Calculated properties

Crystal & Symmetry & System & measured & Method & V/N [A^3/atom] \\
\hline
ThSi2-type YSi$_2$ & I4$_1$/amd, No. 141 & - & YSi2 (P6/mmm): volume = 17.53 Å³/atom (diffraction) & HSE06 & 19.1 \\
2H-Si & - & - & Si (Fd-3m): volume = 20.02 Å³/atom (diffraction) & vdW-DF3-opt1 & 20.2 \\
rhombohedral Sc$_2$InO & R-3m, No. 166 & external pressure of 4.5 GPa & - & PBEsol & 15.8 \\
trigonal PtCu$_5$Co$_4$ & P3m1, No. 156 & - & - & PBEsol & 11.5 \\
rhombohedral Mg$_2$Zn$_3$S$_3$Te$_2$ & R3m, No. 160 & - & - & MACE-MPA-0 (machine-learned potential) & 25.3 \\
monoclinic Ag$_3$InP$_2$O$_8$ & C2/m, No. 12 & under biaxial strain of -1.5% in the (001) plane & - & PBEsol & 12.6 \\
tetragonal Cu$_5$Zn$_4$Pb & P4/mmm, No. 123 & - & - & PBEsol & 13.9 \\
triclinic K$_2$Sn$_4$SeS$_7$ & P1, No. 1 & under biaxial strain of +1% in the (010) plane & - & r2SCAN & 30.8 \\
Hf5S6Te4 & P3m1 & - & - & rev-vdW-DF2 & 25.1 \\
UVC2 & Pnma & +2.25% uniaxial strain along [001] & - & r2SCAN & 12.0 \\
orthorhombic Co$_5$NiIn$_6$ & Cmmm, No. 65 & - & - & r2SCAN & 15.2 \\
Pb4Cd2O4BrCl3 & P1 & +0.75% biaxial strain in the (010) plane & - & rVV10 & 22.7 \\
tetragonal SrMoPO$_2$ & P4/mmm, No. 123 & external pressure of 4 GPa & - & r2SCAN & 15.3 \\
Fe3As2O8 & P-1 & +1% biaxial strain in the (001) plane & - & HSE06 & 13.0 \\
trigonal Ru$_4$RhNi & P3m1, No. 156 & external pressure of 7.5 GPa & - & r²SCAN+rVV10 & 12.7 \\
rhombohedral Sc$_2$Se$_3$ & R-3, No. 148 & - & - & SevenNet-l3i5 (machine-learned potential) & 25.0 \\